DFT results

[r²SCAN] EuTcH8 (I4mm): formation energy = -0.21 eV/atom
[HSE] RhAgK2F6 (Cc, monoclinic): calculated band gap = 4.45 eV
[r²SCAN+U] La2MnFeO6 (P21/c): formation energy = -2.91 eV/atom
[GGA-PBE] Sn3La5 (I4/mcm, tetragonal): formation energy = -0.70 eV/atom
[r²SCAN] Mg3CaCs4F12 (R-3m, rhombohedral): net magnetic moment = 0.00 μB/atom
[GGA-PBE] AlFe2B2 (P4/mbm, tetragonal): volume = 8.9 Å³/atom; vs measured: AlFe2B2 (Cmmm): volume 9.28 Å³/atom (diffraction)
[r²SCAN] PuAcO4 (R-3m, rhombohedral): volume = 14.6 Å³/atom
[r²SCAN+rVV10] VSnRbSe4 (P21, monoclinic): formation energy = -0.85 eV/atom
[r²SCAN+rVV10] Fe2Mn5Cd2S10 (C2, monoclinic): net magnetic moment = 0.00 μB/atom
[r²SCAN] In2PdBa (Cmcm, orthorhombic): volume = 27.3 Å³/atom
[r²SCAN] NaLi3MnH6 (R-3m): formation energy = -0.30 eV/atom
[r²SCAN] ZnBaSi (P63/mmc, hexagonal): density = 4.75 g/cm³, energy above competing phases = -30 meV/atom, cohesive energy = 3.19 eV/atom, states at Fermi level = 0.22 per eV per atom